Simulation summary

[LDA] GaAl2N3 (P-3m1), (11-20) surface, 8.7 Å film: EA = 4.36 eV
[PBEsol] (001) wolframite-type O4ScTa surface, 7.7 Å thick film: EA = 3.54 eV
[HSE06@PBE] (111) Si surface, 12.6 Å layer with hydrogen surface passivation: EA = 3.51 eV
[PBEsol] (111) antifluorite K2S surface, 4.2 Å thick film: EA = 1.20 eV
[HSE06] hexagonal S2W (No. 194), 2D sheet, layer count 2: EA = 3.73 eV [expt.: S2W (R3m): electron affinity 3.62 eV (film, 1 layer, inverse photoemission with UPS)]
[optB88-vdW] rhombohedral GeSe, 2D sheet, 1-layer (remark: doubtful): EA = 3.70 eV [expt.: GeSe (Pnma): electron affinity 4.27 eV (ionisation energy less the band gap)]
[PBE] 2H-AuAlO2 (P63/mmc), (10-10) surface, 5.1 Å film: EA = 4.46 eV
[revPBE+D3(BJ)] monoclinic ordered Sn0.75Ge0.25Se2 (No. 10), 2D sheet, 1-layer: EA = 5.16 eV
[r²SCAN] Hf2SnS6, sheet: EA = 5.38 eV
[PBEsol] greenockite (CdS), (11-20)-oriented surface, 10.3 Å thick film: EA = 4.33 eV [expt.: CdS (P63mc): electron affinity 4.5 eV (approximate value)]
[LDA] Sb2Se2Te, Se_Te^0 defect in a sheet, cell size N_atoms = 35 (remark: doubtful): EA = 4.60 eV
[PBE] (100) orthorhombic CaCdF4 surface (No. 59), 3.9 Å thick film: EA = 3.40 eV
[PBE] As4Br3P3, 2D sheet (remark: doubtful): EA = 4.53 eV
[PBE] (11-20) trigonal Be2CCaS surface (No. 156), 3.4 Å thick film: EA = 1.74 eV
[PBE+D3(BJ)] (110) AlAs surface, 8.1 Å thick film: EA = 4.23 eV [expt.: AlAs (F-43m): electron affinity 3.5 eV (approximate value)]
[r²SCAN] (001) B-O5Ta2 surface, 5.4 Å thick film: EA = 4.66 eV [expt.: O5Ta2 (phase not stated): electron affinity 3.2 eV]